First-principles data

[GFN1-xTB (tight binding)] W2SSe3 in C2/m, +3% biaxial strain in the (100) plane: atomic volume = 19.3 Å³/atom
[DFT (PBE)] Ge5SnN8 in Pm: atomic volume = 13.5 Å³/atom
[MACE-MPA-0 (machine-learned potential)] trigonal Co₂Cu in P3̄m1, +2% (0001) biaxial strain: atomic volume = 11.6 Å³/atom
[GFN1-xTB (tight binding)] monoclinic Ge₃Sn in C2/m: atomic volume = 26.0 Å³/atom
[SCAN] tetragonal TiWRu₂ in P4/mmm: atomic volume = 14.4 Å³/atom
[DFT (PBE)] orthorhombic AgCuO₄ in Amm2, under 2.5 GPa: atomic volume = 10.6 Å³/atom
[r2SCAN meta-GGA] trigonal CuCdInO₃ in P3m1, under 20 GPa: atomic volume = 11.0 Å³/atom
[DFT (PBE)] orthorhombic Nb₈Co₃Zn in C222: atomic volume = 16.1 Å³/atom
[r2SCAN meta-GGA] trigonal Cd₄SSe₂Te in P3m1, -0.5% (0001) biaxial strain: atomic volume = 29.4 Å³/atom
[DFT (PBE)] tetragonal Ti₃NbN₄ in P4/mmm: atomic volume = 9.9 Å³/atom
[MACE-MPA-0 (machine-learned potential)] hexagonal SnSiO₄ in P6̄m2: atomic volume = 22.9 Å³/atom
[MACE-MPA-0 (machine-learned potential)] LiSi2 in P-3m1: atomic volume = 18.9 Å³/atom
[MACE-MPA-0 (machine-learned potential)] monoclinic Ag₅CuSn₂ in Pm, +0.5% axial strain in the [001] direction: atomic volume = 18.7 Å³/atom
[DFT (PBEsol)] monoclinic HfSi₂N₄ in Cc: atomic volume = 10.7 Å³/atom
[MACE-MPA-0 (machine-learned potential)] tetragonal Sr₂TiNbO₆ in P4/mmm: atomic volume = 13.0 Å³/atom
[MACE-MPA-0 (machine-learned potential)] hexagonal TaSiC₂ in P6₃mc: atomic volume = 12.5 Å³/atom
[DFT-LDA] trigonal InGa₂NAs₂ in P3m1: atomic volume = 19.8 Å³/atom
[r2SCAN meta-GGA] Al: atomic volume = 15.9 Å³/atom; vs experimental value: volume = 16.41 Å³/atom (diffraction)
[EAM (force field)] rhombohedral Fe₄Pd in R3̄m: atomic volume = 12.2 Å³/atom
[PET-OMat-S (machine-learned potential)] cubic Rb₂YCuCl₆ in Fm3̄m: atomic volume = 28.1 Å³/atom
[MACE-MPA-0 (machine-learned potential)] cubic Pa₃Sb₄ in I4̄3d, -0.5% axial strain in the [110] direction: atomic volume = 26.9 Å³/atom
[DFT (PBEsol)] rhombohedral Hf₂Nb₂CrC₅ in R3m: atomic volume = 10.9 Å³/atom
[LAK] cubic NbN: atomic volume = 11.0 Å³/atom; vs experimental value: volume = 10.52 Å³/atom (diffraction)
[SevenNet-0 (machine-learned potential)] rhombohedral Rh₃Pb₂Se₂ in R3̄m, under 8 GPa: atomic volume = 18.9 Å³/atom